Calculated properties

compound; symmetry; system; functional; remark; result; experiment
wurtzite mercury selenide; P6_3mc, No. 186; -; DFT-r2SCAN; -; "density 7.85 g cm⁻³; E_compound − E_competing phases 9 meV/atom; cohesive energy per atom 1.75 eV/atom; density of states at the Fermi energy 0.01 per eV per atom"; HgSe (F-43m): density = 8.25 g/cm³ (300 K), cohesive energy = 1.82 eV per atom (298 K)
GdKNaNbO5; P4/nmm, No. 129; -; DFT-r2SCAN; -; compression modulus 86 GPa; -
N2Sr2Zn; I4/mmm, No. 139; -; G0W0@r2SCAN (with r2SCAN's spin-orbit coupling added); -; "calculated lowest direct G₀W₀ quasiparticle gap including SOC 1.95 eV; calculated E_g,dir − E_g (G0W0+SOC) 0.00 eV"; -
Mg3Pt12Sb; P4/mmm, No. 123; -; DFT-r2SCAN; -; "unscreened plasma frequency ω_p from the r²SCAN functional 4.10 eV; ρ(300 K) for 8 nm × 8 nm wire from r2SCAN 37.4 uOhm cm; electrical resistivity due to phonon scattering at 77 K, calculated with Ziman's formula and the r2SCAN functional 6.75 uOhm cm; τ_Drude(300 K) 8.8 fs; r2SCAN phonon-limited TCR at 300 K 0.346 % per K; r2SCAN electrical resistivity anisotropy ratio (max/min) 2.21"; -
Ca6Mg2O; Fm-3m; -; DFT-r2SCAN; -; heat of formation -0.7 eV/atom; -
Sc6NiTe2; P-62m; -; DFT-r2SCAN; the magnetic order is undecided; "largest local moment 0.06 μ_B; spontaneous magnetization 0.04 T; magnitude of the spin polarisation of the Fermi-level density of states 19 %; energy advantage of parallel spin alignment over the best alternative arrangement 1 meV per magnetic atom"; -
Ga4Sb2SnTe; I-42m, No. 121; temperature: 600, bands: hse06, doping: 19; r2SCAN's bands fitted to HSE06's (with spin-orbit coupling); -; bandgap of the input band structure (HSE06 with spin-orbit coupling, negative if the bands overlap) 0.63 eV; -
Ag2AlInSe4; I-4, No. 82; -; strained cells' stresses (r2SCAN+rVV10); -; longitudinal elastic constant supplied to AMSET 76 GPa; -
GeN2Ti4; Cmcm, No. 63; -; isotropic Eliashberg theory in r2SCAN; -; r2SCAN-based critical temperature within the isotropic Migdal–Eliashberg formalism 0.1 K; -
AlIn3P4; P-43m, No. 215; -; phonons at Γ and the response to a field (r2SCAN); -; "AMSET input static dielectric constant ε_0 11.7; effective polar phonon energy 43 meV"; -
Mo3Si4; I4/mmm, No. 139; -; DFT-r2SCAN; -; electrical resistivity due to phonon scattering at 300 K in the direction of highest conductivity (r²SCAN plus any spin-orbit coupling correction) 36.44 uOhm cm; -
AlCsF6Mg; Imma, No. 74; -; an optimally tuned hybrid (PBE-based); -; "optimally tuned short-range exact-exchange fraction 47.3 %; ⟨r²⟩ − ⟨r⟩² of the Wannier function used for tuning 0.58 Å²"; -
AgGaS3Zn; Cm, No. 8; -; strained cells' levels (r2SCAN, without spin-orbit coupling); -; hole deformation potential 2.2 eV; -
B4ScTa(102) slab; Immm, No. 71; -; DFT-r2SCAN; -; surface energy 3.1 J m⁻²; -
AlCOSc(01-15) slab; R-3m, No. 166; -; DFT-r2SCAN; -; surface energy 1.7 J m⁻²; -
MgSb2O6 (magnesium antimonate); P4_2/mnm, No. 136; -; r2SCANh; -; V/N 11 A^3/atom; volume = 10.97 Å³/atom (diffraction)